DFT-PBEsol run on Sc2Mn4SiGeC2 in No. 38 finished: density of states within about 0.2 eV of the Fermi level = 0.637 states/eV per atom, spin polarisation near the Fermi level = 0.36 %, largest spin moment on one atom = 1.068 μB
rVV10 run on C7H3ClN2O2 in No. 2 finished: volume = 12 Å³/atom; vs experimental value: volume 12.91 Å³/atom (294 K, diffraction)
DFT-r2SCAN run on Ru3Ge4 in No. 166 finished: density = 8.743 g/cm³, mean distance to the nearest neighbour = 2.466 Å, lattice constant a = 3.704 Å, lattice constant c = 28.47 Å, mean distance from the Ru site to its 8 nearest neighbours = 2.587 Å
DFT-PBEsol run on Ca3MgO in No. 221 finished: bulk modulus = 44 GPa
DFT-HSE06 run on GaAl6P6Sb in No. 160 finished: calculated band gap = 0.4 eV
r²SCANh run on ZrP2O6H2 in P-3m1, +1.6% biaxial strain in the (0001) plane finished: calculated band gap = 5.6 eV
DFT-HSE06 run on SnGe3Se3Te in No. 38 finished: calculated band gap = 0.6 eV
MACE-MPA-0 (machine-learned potential) run on ZrCo5Al2 in No. 166 (remark: without LO-TO splitting) finished: top optical phonon = 316 cm-1
rev-vdW-DF2 run on Hg7Cu in I4/mmm finished: calculated band gap = 0.0 eV
DFT-HSE06 run on YAuZn2Ge in No. 107 finished: volume = 19 Å³/atom
rev-vdW-DF2 run on PtGe2O4 in No. 14 finished: volume = 12 Å³/atom
PET-OMAD-S (machine-learned potential) run on PdAgSn4 in P4/mmm finished: lowest optical phonon at the zone centre (negative if imaginary) = 41.43 cm⁻¹
DFT-HSE06 run on K2CuC2O6 in Fdd2, at 3 GPa (remark: doubtful) finished: mean electron mass = 8.67 m_e
WC run on AgCu2PS4 in No. 121 finished: elastic constant C33 = 94.46 GPa, elastic constant C44 = 28.22 GPa, Poisson's ratio (Hill average) = 0.370, longitudinal speed of sound in a polycrystal = 5.099 km/s, transverse speed of sound in a polycrystal = 2.319 km/s, elastic Debye temperature = 295.6 K
r²SCAN+rVV10 run on Bi3S4 in No. 166 finished: density of states within about 0.2 eV of the Fermi level = 0.334 states/eV per atom, elastic constant C11 = 51.97 GPa, elastic constant C12 = 75.07 GPa, elastic constant C13 = 27.02 GPa, elastic constant C33 = 35.02 GPa, elastic constant C44 = 17.99 GPa
PET-MAD-S 1.6 (machine-learned potential) run on MgLi2SiS2Se2 in C2 finished: shear modulus (Hill average) = 19.47 GPa, Young's modulus (Hill average) = 50.58 GPa, Poisson's ratio (Hill average) = 0.299, longitudinal speed of sound in a polycrystal = 4.949 km/s, transverse speed of sound in a polycrystal = 2.651 km/s, elastic Debye temperature = 316.5 K
DFT-PBEsol run on TiPd2Co in No. 123 finished: volume = 13 Å³/atom
HSE06+BSE run on CFN in No. 107, under 4 GPa finished: binding energy of the lowest direct exciton = 3.762 eV, energy of the lowest bright exciton = 5.316 eV, refractive index at 589 nm with excitons = 1.614
WC run on Tl2GeClBr3 in No. 71 finished: energy of formation = -0.9 eV/atom
DFT-r2SCAN run on Fe4CoPd2Ni in No. 139 finished: calculated band gap = 0.0 eV
SG4 run on RbY2TlSe4 in No. 187, (11-20) biaxial strain, ε = +2% finished: hole mass (harmonic mean over directions) = 0.574 m_e, energy relative to the unstrained cell = 5.440 meV/atom, mean in-plane stress, positive in tension = 1.537 GPa
rMS-RPBEl run on Au5In in P4/mmm finished: volume = 18 Å³/atom
DFT-r2SCAN run on Cd5Sn3 in P4/mmm finished: energy of formation = 0.1 eV/atom
PET-OMat-S (machine-learned potential) run on Y3In3Si in No. 44 finished: energy of formation = -0.5 eV/atom